Formula  Symmetry  Functional  Remark  Heat of formation [eV atom⁻¹]  expt.
orthorhombic FeTiO3  No. 38  r2SCAN  -  -2.46  FeTiO3 (ilmenite, R-3): formation enthalpy -1236.6 kJ/mol (298 K)
orthorhombic AlCa2Si  No. 38  SCAN  -  -0.45  -
hexagonal CaHOBr  No. 186  LDA  -  -2.32  -
orthorhombic AlCdB4  No. 71  PBEsol+D3  -  0.26  -
Mg6La4CuAg  Fmm2  r2SCAN  -  -0.10  -
orthorhombic B5N3As2  No. 38  r2SCAN  -  -0.34  -
orthorhombic Al2RuY  No. 63  PBEsol  -  -0.56  -
orthorhombic Nb2WCN2  No. 38  optB88-vdW  doubtful: it includes the strain energy of another functional's geometry  -0.89  -
Lu2AlGaW2O12  P-3  mBEEF  doubtful: it includes the strain energy of another functional's geometry  -2.73  -
hexagonal AcKTe2  No. 194  r2SCAN  -  -1.77  -
cubic PbCa3F8  No. 221  rSCAN  doubtful: it includes the strain energy of another functional's geometry  -3.84  -
orthorhombic Be2PN3  No. 36  vdW-DF3-opt2  -  -1.19  -
tetragonal GaIn2NAs2  No. 119  HSE06  doubtful: it includes the strain energy of another functional's geometry  -0.12  -
tetragonal YAl2  No. 139  r2SCAN  -  -0.27  YAl2 (Fd-3m): formation enthalpy -160 kJ/mol (give or take 0.026, at 298 K, by high-temperature Calvet calorimetry)
rhombohedral AlSc2Y2N5  No. 166  PET-OMat-S (machine-learned potential)  -  -1.63  -
tetragonal Ga3AgAs2Te2  No. 115  SCAN+rVV10  -  -0.27  -